Calculated properties

| Compound | Symmetry | System | Functional | Result | experimental value |
|---|---|---|---|---|---|
| HgW6O18 | Pmc21 | - | HSE06 | formation enthalpy -2.0 eV/atom | - |
| rhombohedral V3Cr3Ge2 | R3m, rhombohedral | - | r2SCAN | atomic volume 13 Å³/atom | - |
| monoclinic TiRuTeO7 | P2_1, monoclinic | - | r2SCAN+rVV10 | atomic volume 11 Å³/atom | - |
| monoclinic La2AlO4 | P2_1/c, monoclinic | - | r2SCAN | crystallographic density Dx 5.96 g/cc; decomposition energy (negative if stable) 200 meV/atom; energy of cohesion 6.56 eV/atom | - |
| orthorhombic TaO2 (tantalum dioxide) | Immm, orthorhombic | - | HSE06 | theoretical Eg^dir 1.59 eV | TaO2 (P42/mnm): band gap = 0.3 eV (film, spectroscopic ellipsometry) |
| monoclinic Au2ScRuO6 | Pc, monoclinic | - | r2SCAN | crystallographic density Dx 8.02 g/cc; decomposition energy (negative if stable) 37 meV/atom; energy of cohesion 4.78 eV/atom; density of states at the Fermi level 0.12 per eV per atom | - |
| cubic Ti7VRu16Ge8 | Fm-3m, cubic | - | r2SCAN | theoretical band gap 0.0 eV | - |
| Zn3O2(TeO3) | P21 | no spin | r2SCAN+rVV10 | formation enthalpy -1.4 eV/atom | - |
| Mg3NiFe2Sc2Mo4O16 | P2/m | - | r2SCAN+U | formation enthalpy -2.4 eV/atom | - |
| hexagonal AlCrO4F | P6_3/mmc, hexagonal | - | r2SCAN+rVV10 | net magnetization 0.0 μB per atom | - |
| orthorhombic Fe2MoO6 | Cmc2_1, orthorhombic | - | r2SCAN+U | G 25 GPa; Young's modulus of elasticity 66 GPa | - |
| monoclinic K3BI6 | C2/m, monoclinic | - | r2SCAN | net magnetization 0.0 μB per atom | - |